V2WCN2 (P3m1, No. 156) by PW91 → calculated bandgap 0.0 eV
α-titanium, +1.6% biaxial strain parallel to (0001), zero out-of-plane strain by WC → calculated bandgap 0.0 eV; vs experiment: unstrained Ti (P63/mmc): band gap 0 eV (a metal, no gap)
CuRu3 (P4/mmm, No. 123) by DFT (r2SCAN) → calculated bandgap 0.0 eV
ordered AlP0.5As0.5 (R-3m, No. 166) by DFT (r2SCAN) → calculated bandgap 0.0 eV
ordered Ge0.25Si0.75 (P-4m2, No. 115), (110) in-plane biaxial strain of +2.4% by PBE0 → calculated bandgap 1.5 eV
Al2NP (Pmc21, No. 26) by HSE03 → calculated bandgap 1.2 eV
B1 lithium chloride by DFT (LDA) → calculated bandgap 6.2 eV; vs experiment: band gap 9.33 eV
NaGaTe2 (I-42d, No. 122) by PBEsol+D3(BJ) → calculated bandgap 1.5 eV
Ba2ZnN2 (I4/mmm) by DFT-PBE → calculated bandgap 0.5 eV
ZnSiN2 (zinc silicon nitride) (P3m1, No. 156) by hybrid DFT (HSE06) → calculated bandgap 2.0 eV
rock-salt lithium iodide, +1.5% biaxial strain parallel to (001), zero out-of-plane strain by DFT-PBE → calculated bandgap 4.3 eV; vs experiment: unstrained LiI (rock salt, Fm-3m): band gap 6.1 eV (mostly low-temperature values)
YN (yttrium mononitride) (Fm-3m, No. 225), at the lattice parameters of ScN by WC → calculated bandgap 0.0 eV
rock-salt calcium sulphide (Fm-3m, No. 225), at p = 3 GPa by hybrid DFT (HSE06) → calculated bandgap 3.4 eV; vs experiment: CaS (cubic, Fm-3m) at ambient pressure: band gap 4.52 eV (single crystal, indirect, optical absorption)
PbHCl (P4/nmm) by PBE0@PBE → calculated bandgap 3.0 eV
rock-salt SrSe (Fm-3m) by PBEsol0 → calculated bandgap 4.0 eV; vs experiment: band gap 3.81 eV (NaCl type, single crystal, 2 K, indirect, X conduction band to Γ valence band)
wurtzite cadmium(II) oxide (P63mc, No. 186) by hybrid DFT (HSE06) → calculated bandgap 1.1 eV; vs experiment: CdO (rock-salt, Fm-3m): band gap 0.8 eV (298 K, indirect)
NaTaN2 (R-3m) by DFT (r2SCAN) → calculated bandgap 1.6 eV
GaAlO3 (R3m, No. 160), (0001) in-plane biaxial strain of -0.5% by PBE+D3(BJ) → calculated bandgap 2.0 eV; vs experiment: GaAlO3 (alloy, R-3c): band gap 6.45 eV (film, XPS energy-loss onset)
hcp Ba (P63/mmc) by DFT-PBE → calculated bandgap 0.0 eV; vs experiment: Ba (Im-3m): band gap 0 eV (a metal, no gap)
TlBiTe2 (thallium bismuth telluride) (R-3m, No. 166) by hybrid DFT (HSE06) → calculated bandgap 0.3 eV
cubic zinc(II) selenide, +1% uniaxial deformation along [001] by DFT-PBE → calculated bandgap 1.1 eV; vs experiment: unstrained ZnSe (zincblende, F-43m): band gap 2.67 eV
calcium acetylide-I (I4/mmm, No. 139), +1% uniaxial deformation along [110] by DFT (r2SCAN) → calculated bandgap 1.7 eV
pyrite-type RhSe2 (Pa-3), on the lattice of OsSe2 by HSE03 → calculated bandgap 0.0 eV; vs experiment: unstrained RhSe2 (phase not stated): optical gap 0.6 eV (298 K)
rock-salt strontia (Fm-3m, No. 225), (001) in-plane biaxial strain of +1.5% by GW (G₀W₀@PBE) → calculated bandgap 4.8 eV; vs experiment: unstrained SrO (rocksalt, Fm-3m): band gap 6.1 eV (powder, O K-edge XES and XAS)
Ga3AlP4 (R3m), on the lattice of Ga3AlAs4 by hybrid DFT (HSE06) → calculated bandgap 2.0 eV
rock-salt RbCl (Fm-3m), at 0.5 GPa by HSE06@PBE → calculated bandgap 6.4 eV; vs experiment: RbCl (rocksalt, Fm-3m) at ambient pressure: band gap 8.2 eV (80 K, direct, Γ15(3/2)-Γ1 interband threshold, optical absorption)
ordered Si0.5Ge0.25Sn0.25 (P-4m2, No. 115), (001) in-plane biaxial strain of -2% by DFT (LDA) (remark: doubtful: the gap is so narrow that the bands may be crossed or inverted) → calculated bandgap 0.1 eV
ZrScCo4Si4 (Cmmm) by DFT (LDA) → calculated bandgap 0.0 eV
NaTl-type LiZn (Fd-3m), +3.6% shear strain between [001] and [110] by DFT-PBEsol → calculated bandgap 0.0 eV
B1 table salt by hybrid DFT (HSE06) → calculated bandgap 6.6 eV; vs experiment: band gap 8.8 eV (cubic)
smithsonite (zinc carbonate) (R-3c, No. 167) by PBE0@PBE → calculated bandgap 6.7 eV
GaAl2P2As (I-4m2, No. 119) by LDA (VWN) → calculated bandgap 1.4 eV